Simulation summary

crystal	symmetry	system	functional	remark	atomic volume [A^3/atom]	experiment
B1 niobium carbide	-	(001) plane strained biaxially by +1.6%	SCAN	-	11.4	unstrained NbC (Fm-3m): volume = 11.16 Å³/atom (diffraction)
IrRh2Sn	I4/mmm	+2.4% uniaxial strain along [001]	DFT (PBEsol)	-	15.2	-
TaCrC2	R-3m, #166	-	MACE-MPA-0 (machine-learned potential)	-	9.7	-
CsMoF3	Pm-3m	-	DFT-LDA	doubtful	15.1	-
TiNb2N3	P-3m1	-	AM05	-	10.1	-
Cd4Se3S	Pm-3m, #221	(001) plane strained biaxially by +2%	DFT (PBEsol)	-	22.1	-
NiAgCu2	I-4m2, #119	ε_[110] = -2.4%, uniaxial	r2SCAN meta-GGA	-	12.5	-
TaAl2	Cmmm	-	MACE-MPA-0 (machine-learned potential)	-	16.0	-
Rh3Co3Al2	P-6m2, #187	-	vdW-DF2	-	14.1	-
PbHgSe2	R-3m	-	MACE-MPA-0 (machine-learned potential)	-	26.9	-
cubic barium titanate	Pm-3m, #221	(111) plane strained biaxially by +1%	rigid-ion Morse (force field)	-	13.0	unstrained BaTiO3 (Pm-3m): volume = 12.89 Å³/atom (diffraction)
V2HfSi	Fm-3m, #225	-	PET-OMat-S (machine-learned potential)	-	14.8	-
CuAsF4	Cmmm	at 3 GPa	DFT (PBE)	-	13.7	-
Hf2SSe3	P3m1, #156	ε_[11-20] = +1.2%, uniaxial	PET-OMat-S+D3(BJ) (machine-learned potential)	-	23.8	-
AgAuTe	Cmcm	-1.5% uniaxial strain along [001]	DFT (PBE)	-	26.2	-
In7P3Sb4	Imm2, #44	ε_[100] = -0.5%, uniaxial	DFT (PBE)	-	31.9	-
SnSiC2	P63mc	-0.8% biaxial strain in the (0001) plane	DFT (PBEsol)	-	12.9	-
Sn4Se5S3	Cm, #8	ε_[100] = +1%, uniaxial	PET-OMat-S+D3(BJ) (machine-learned potential)	-	25.1	-
TiZrCrN3	I4mm, #107	-	DFT (PBE)	-	10.4	-
Ba2BiVO6	Pm	-	DFT (PBEsol)	-	18.2	-
BaSnF4	R-3m	-	DFT (PBEsol)	-	17.8	-
Hf2GeSiTe2	P-4m2, #115	-	r2SCAN meta-GGA	doubtful: it relaxed to a cell whose proportions differ from the given one's by over 8%	23.2	-
In2Ga5As7	R3m, #160	(0001) plane strained biaxially by -1%	DFT-LDA	-	23.4	-
TaNbAl10	P312	+2.25% biaxial strain in the (0001) plane	PET-OMAD-S (machine-learned potential)	-	16.4	-